According to optPBE-vdW, In2Cu2NiAuTa2 (space group P-4m2, #115) has an enthalpy of formation of 0.12 eV per atom.
At the PBEsol level, PdBaSe2O6 (space group C2/c, #15) shows a calculated minimum vertical band gap of 1.970 eV.
At the r²SCAN level, manganese aluminum boride MAB phase (space group Cmmm, #65) (-2.4% biaxial strain parallel to (100)) shows an electronic DOS in a window of about ±0.2 eV centered on the Fermi energy of 0.324 states/eV per atom, a spin polarization near EF of 27.30 % and a largest on-site spin moment of 0.428 μ_B. As measured, unstrained Mn2AlB2 (Cmmm) has an ordered moment of 0.71 μB (for Mn, 1.6 K, neutron powder diffraction).
At the LAK level, Hg5MgTe6 (space group P3m1, #156) (remark: doubtful: it includes the strain energy of another functional's geometry) shows an enthalpy of formation of -0.16 eV per atom.
At the r²SCAN level, Ag3SO3F3 (space group R3) shows a me* of 0.78 m₀.
According to PBEsol, Nb2SeS (space group Cm) has an electronic DOS in a window of about ±0.4 eV centered on the Fermi energy of 0.631 states/eV per atom and an E_rel (reference: Pmm2 ordering, 25% unlike pairs) of 1.448 meV per atom.
According to PBEsol+DMFT, Co2Rh3V3 (space group Immm, #71) (8 GPa) has a calculated band-gap energy of 0.00 eV.
At the PBEsol+SOC level, Ni7Ge (space group P-6m2) shows an electronic DOS in a window of about ±0.2 eV centered on the Fermi energy of 1.548 states/eV per atom, a largest on-site spin moment of 0.526 μ_B and a maximum absolute site-resolved orbital moment m_orb of 0.058 μ_B.
According to r²SCAN, ZnNi6Mn (space group P-6m2, #187) (-1.2% strain applied along the [1-100] axis) has a mean atomic volume of 11.1 Å³/atom.
According to PET-MAD-S 1.6 (machine-learned potential), Ga4NP2As (space group Pmm2) has a mean atomic volume of 18.2 Å³/atom.
At the rev-vdW-DF2 level, Ge3SiC4 (space group P-6m2, #187) (-1% strain applied along the [11-20] axis) shows a me* of 0.36 m₀.
At the HSE06+D3(BJ) level, GeBi6Te10 (space group R-3m) (-1.2% biaxial strain in the (0001) plane) shows a calculated minimum vertical band gap of 1.055 eV.
According to PET-OMat-S (machine-learned potential), NiO2F (space group C2221, #20) has a lowest zone-centre optic mode frequency (negative when imaginary) of 105.6 cm⁻¹.
At the HSE06@PBE level, Ga8Te3Se5 (space group P3m1) (+1.5% biaxial strain in the (0001) plane) shows a calculated minimum vertical band gap of 0.739 eV.
According to r²SCAN, InCd2Sc3 (space group P4/mmm, #123) has a mean atomic volume of 22.1 Å³/atom.
At the HSE12 level, Sn2VS3Te3 (space group P3m1) shows a calculated band-gap energy of 0.00 eV.